Computed values

- GaZnCu<sub>2</sub>Y<sub>4</sub> (R-3m): HSE06 average volume per atom 22.3 Å^3/atom
- MgSr<sub>4</sub>S<sub>5</sub> (I4/mmm): OFR2 hole eff. mass (directional harmonic avg.) 0.675 m0
- γ-germanium telluride: r2SCAN+rVV10 optical constant n at 193 nm 1.329, k at 193 nm 1.718; vs measured: GeTe (R3m): refractive index 6 (polycrystal, 298 K, zero-frequency limit, electronic part only)
- Al<sub>4</sub>Cu<sub>3</sub>RhTa<sub>4</sub> (Amm2), P = 10 GPa: MACE-MPA-0 (machine-learned potential) average volume per atom 14.2 Å^3/atom
- GaAl<sub>6</sub>ScAs<sub>8</sub> (P3m1): r2SCAN enthalpy of formation -0.64 eV per atom
- PbMg2ZnTe4 (Pmm2): PET-OMat-S (machine-learned potential) (remark: without LO-TO splitting) highest Γ-point phonon frequency 243 1/cm
- Mn<sub>4</sub>MgSeTe<sub>4</sub> (R3m): HSE06 calculated energy gap 1.54 eV
- HfBa<sub>2</sub>OS<sub>3</sub> (Immm): HSE06 lattice parameter a 4.114 Å, lattice parameter b 5.025 Å, c 16.23 Å, crystal density 5.595 g/cm3, average nearest-neighbor distance ⟨d<sub>NN</sub>⟩ 2.584 Å, minimum first-shell distance around O 2.057 Å
- C<sub>6</sub>H<sub>4</sub>S<sub>4</sub> (P-1): HSE06+D3 lattice parameter a 8.057 Å, lattice parameter b 8.406 Å, c 12.84 Å, crystal density 1.622 g/cm3, average nearest-neighbor distance ⟨d<sub>NN</sub>⟩ 1.305 Å, minimum first-shell distance around S 1.729 Å; vs measured: a = 8.31, b = 12.78, c = 7.958 Å (100 K, X-ray diffraction, on the paper's own axes)
- calcium thiosilicate (P2<sub>1</sub>/m): optB88-vdW average volume per atom 22.2 Å^3/atom
- CdPbSn<sub>4</sub>Se<sub>6</sub> (C2/m): MS-B86bl energy at which optical absorption first reaches 10 per micrometre 1.050 eV, power reflection coefficient at 589 nm 57.65 %, optical constant n at 589 nm 4.789, k at 589 nm 3.423, optical constant n at 193 nm 1.093, k at 193 nm 1.422
- YZnIn (P63/mmc): PET-MAD-S 1.6 (machine-learned potential) enthalpy of formation -0.59 eV per atom
- SnCr<sub>2</sub>Nb<sub>6</sub> (Imm2), (001) plane strained biaxially by +1.5%: r2SCAN lattice parameter a 3.294 Å, lattice parameter b 9.733 Å, c 9.625 Å, crystal density 8.395 g/cm3, average nearest-neighbor distance ⟨d<sub>NN</sub>⟩ 2.704 Å, minimum first-shell distance around Nb 2.611 Å
- cubic strontium stannate, (111) plane strained biaxially by -1.5%: r2SCAN strain energy per atom 6.569 meV/atom, direction-averaged in-plane stress σ<sub>ip</sub> (positive for tension) -4.982 GPa
- fergusonite LaNbO4 (C2/c): SCAN+rVV10 (remark: doubtful: the cell's symmetry or starting geometry may have kept it from a lower structure) calculated lowest direct bandgap 4.696 eV; vs measured: band gap 4.35 eV (monoclinic fergusonite, powder, UV-vis diffuse reflectance)
- La4Zn3 (R-3): SOGGA (remark: doubtful: it includes the strain energy of another functional's geometry) enthalpy of formation -0.18 eV per atom